DFT results

DFT-LDA run on AgIn [P63/mmc] finished: mean atomic volume = 21.3 Å^3/atom
r2SCAN+rVV10 run on rhombohedral CdZnIn4O8 [R3m], +0.8% isotropic strain within the (0001) plane finished: mean atomic volume = 13.2 Å^3/atom
PET-OMat-S (machine-learned potential) run on cubic cesium hexabromotungstate(IV) (Cs2WBr6) [Fm-3m] finished: mean atomic volume = 37.9 Å^3/atom [expt.: volume 34.34 Å³/atom (diffraction)]
r2SCAN meta-GGA run on cubic Li2RhIn [F-43m] finished: mean atomic volume = 15.4 Å^3/atom